DFT results

Mg3N2 (R-3c); CAM-B3LYP; volume 11.7 Å³ per atom
orthorhombic MgCd2Zn2S5 (Imm2, No. 44), +1% biaxial strain in the (001) plane; BLYP; volume 24.7 Å³ per atom
cubic Ti6IrBi (Pm-3, No. 200); r2SCAN meta-GGA; volume 16.9 Å³ per atom
VWRh6 (P4/mmm); r2SCAN meta-GGA; volume 13.8 Å³ per atom
trigonal Hg2Mg4SeTe5 (P3m1, No. 156), -0.8% uniaxial strain along [11-20]; PET-OMat-S (machine-learned potential); volume 34.1 Å³ per atom
monoclinic ordered Hf0.25Zr0.75B (Cm, No. 8); HSEsol; volume 13.1 Å³ per atom
tetragonal Li2TlAsS4 (I-42m, No. 121); PET-MAD-S 1.6 (machine-learned potential); volume 22.7 Å³ per atom
tetragonal CaGa2Se4 (P-42m, No. 111); PBEsol+D3(BJ); volume 27.4 Å³ per atom; vs lab value: CaGa2Se4 (Fddd): volume = 25.00 Å³/atom (diffraction)